Na₃HBrCl (space group P2₁/m); r2SCAN+rVV10; Br quadrupolar coupling magnitude 10.4 MHz; highest Br NQR frequency 6.01 MHz; principal EFG component V_zz at the Cl site -0.58 ×10²¹ V/m²; chlorine electric field gradient (EFG) asymmetry parameter 0.05; Cl quadrupolar coupling magnitude 1.15 MHz; highest Cl NQR frequency 0.573 MHz
SrFeF5 (space group Cm); r2SCAN+U; mean atomic volume 14.9 Å^3/atom; vs experiment: SrFeF5 (P21/c): volume 13.46 Å³/atom (diffraction)
Ca-Au-Ga compound Ca₄Au₅Ga₃ (space group Cm); DFT-r2SCAN; mean Bader atomic volume of calcium 13.9 Å^3; mean Bader atomic volume of gold 28.8 Å^3; mean Bader atomic volume of gallium 20.1 Å^3
Mo-Mn-Ru compound MoMn₄Ru (space group F4̄3m); DFT-r2SCAN; density of states at the Fermi energy 0.98 per eV per atom